DFT results

Tl2ZnSnSe4 (space group I-42m) by HSE06 with spin-orbit coupling -> calculated band gap 0.7 eV
CsUOCl4 (space group P4/mcc) by r²SCAN -> net magnetic moment 0.0 μB per atom
zinc blende cadmium(II) selenide (space group F-43m) by AFQMC on cohesion (against r2SCAN) -> correction by AFQMC to the cohesive energy 0.03 eV per atom
TiPdSi (space group Pnma) by r²SCAN -> shear modulus 94.5 GPa, Young's modulus 241 GPa
MnTi2O4 (space group I41/a), u: 6.3, double counting: following, kelvin: 600 by PBEsol+DMFT at 600 K with U = 6.3 eV, paramagnetic -> paramagnet's gap by DMFT 0.5 eV, paramagnet's largest lasting local moment along one axis by DMFT 4.8 μB, largest instantaneous local moment along one axis by DMFT 4.84 μB
Ca2SiB7 (space group Pmc21), compare: mixture by LDA -> calculated band gap in LDA 0.00 eV
LiRaSeF (space group R-3m) by HSE06 -> calculated least direct gap 3.55 eV
Tl8Co3Cl14 (space group C2) by r2SCAN+U+rVV10 (remark: the magnetic order is undecided) -> net magnetic moment 0.1 μB per atom
MnInAlTe4 (space group I-4) by r²SCAN -> density 4.93 g/cm³, energy above competing phases -1 meV/atom, cohesive energy 3.16 eV/atom
Ba2CrRuO6 (space group P-3m1) by r²SCAN -> formation energy -2.4 eV per atom
Mn4Bi3Sb (space group P-6m2) by r²SCAN -> density 8.48 g/cm³, energy above competing phases 3 meV/atom, cohesive energy 2.88 eV/atom, states at Fermi level 0.38 per eV per atom
KCdScTe3 (space group R3m) by HSE06 -> net magnetic moment 0.0 μB per atom
LiSrSb (space group Pnma) by GGA-PBE -> formation energy -1.0 eV per atom
TlLuSCl2 (space group Pnma) by r2SCAN+rVV10 -> formation energy -2.0 eV per atom
Te6BrCl2 (space group Cm), start: r²SCAN by GW (G0W0@r2SCAN) -> calculated band gap 1.1 eV
Ba2OTe (space group P4/nmm) by r2SCAN+rVV10 -> volume 32 Å³ per atom [experiment: volume 31.49 Å³/atom (200 K, diffraction)]